{"formula": "Be(BF4)2", "sg": "Cc", "xc": "r2SCAN meta-GGA", "density [g/cm³]": 2.22, "energy above competing phases [meV/atom]": 30, "cohesive energy [eV/atom]": 5.22}
{"formula": "ordered Cs0.5Li0.5F", "sg": "C2/c", "xc": "DFT (PBE)", "density [g/cm³]": 3.94, "energy above competing phases [meV/atom]": -9, "cohesive energy [eV/atom]": 3.96}
{"formula": "Li3MnFe2O6", "sg": "C2/m", "xc": "r²SCAN+U", "net moment [μB/atom]": 0.00}
{"formula": "Am3Ga4Al5", "sg": "P4/mmm", "xc": "DFT (PBE)", "largest atomic moment [μB]": 6.14, "magnetisation [T]": 0.00, "size of the spin polarisation at Fermi level [%]": 0.0, "lead of parallel spins over the best other order [meV per magnetic atom]": -109}
{"formula": "CaCO3 (calcium carbonate)", "sg": "P6322", "xc": "optB86b-vdW", "volume [Å³/atom]": 12.4, "experimental value": "CaCO3 (R-3c): volume 12.29 Å³/atom (298 K, diffraction)"}
{"formula": "GdW2N4", "sg": "Pmm2", "xc": "r2SCAN meta-GGA", "volume [Å³/atom]": 12.4}
{"formula": "TaNb2MoS2", "sg": "P4mm", "xc": "r²SCAN+rVV10", "net moment [μB/atom]": 0.00}
{"formula": "CaMgSc4O8", "sg": "F-43m", "xc": "DFT (PBE)", "density [g/cm³]": 3.42, "energy above competing phases [meV/atom]": 20, "cohesive energy [eV/atom]": 6.52}
{"formula": "TlSbTe2 (thallium antimony telluride)", "sg": "R-3m", "xc": "r²SCAN+rVV10", "density [g/cm³]": 7.25, "energy above competing phases [meV/atom]": -24, "cohesive energy [eV/atom]": 2.78, "experimental value": "density 7.26 g/cm³"}
{"formula": "NaIn4Br5", "sg": "Amm2", "xc": "r²SCAN+rVV10", "net moment [μB/atom]": 0.00}
{"formula": "Cs2PtI6", "sg": "Fm-3m", "xc": "HSE06 hybrid DFT", "calculated least direct gap [eV]": 1.12, "experimental value": "optical gap 1.3 eV (powder, UV-vis-NIR with integrating sphere)"}
{"formula": "Na2PtP2", "sg": "Cmcm", "xc": "DFT (PBE)", "net moment [μB/atom]": 0.00}
{"formula": "MgH6C2O6S2", "sg": "P-3", "xc": "r²SCAN+rVV10", "calculated band gap [eV]": 5.43}
{"formula": "Zr2Ir2Sn", "sg": "P4/mbm", "xc": "r2SCAN meta-GGA", "bulk modulus [GPa]": 172}
{"formula": "Ba2ZnBr4F2", "sg": "Pm", "xc": "r2SCAN meta-GGA", "volume [Å³/atom]": 26.9}
{"formula": "Sr2MnTiO6", "sg": "Fm-3m", "xc": "r2SCAN meta-GGA", "net moment [μB/atom]": 0.00}